Computed values

compound & space group & case & experimental value & theory & volume [Å³/atom] \\
\hline
HgF & Fm-3m & - & HgF (I4/mmm): volume = 18.25 Å³/atom (diffraction) & r2SCAN+D3(BJ) & 17 \\
triclinic Al$_2$PtCo & P1 & - & - & SevenNet-l3i5 (machine-learned potential) & 13 \\
cubic AgNi$_3$ & Pm$\bar{3}$m & - & - & OFR2 & 12 \\
CsHS & P21/m & - & - & hybrid DFT (HSE06) & 32 \\
LaCe2In2 & Imm2 & -0.8% uniaxial strain along [100] & - & DFT (PBEsol) & 29 \\
Zr4Co3NiSi4 & I-42m & - & - & SevenNet-0 (machine-learned potential) & 17 \\
rhombohedral silver gallium disulfide & R3m & - & AgGaS2 (I-42d): volume = 21.30 Å³/atom (diffraction) & DFT-LDA & 18 \\
double perovskite MoMnBa$_2$O$_6$ & Fm$\bar{3}$m & - & volume = 13.69 Å³/atom (diffraction) & PET-OMat-S (machine-learned potential) & 14 \\
triclinic SnZr$_3$Se$_6$Te$_2$ & P1 & at 2 GPa & - & r2SCAN+D3(BJ) & 26 \\
Fr4NaAg3S4 & C2/m & at 4 GPa & - & PET-MAD-S 1.6 (machine-learned potential) & 30 \\
tetragonal BaNa$_2$SiSe$_4$ & I$\bar{4}$2m & - & - & DFT (r2SCAN) & 28 \\
orthorhombic Sr$_3$C & Cmme & at 1 GPa & - & hybrid DFT (HSE06) & 35 \\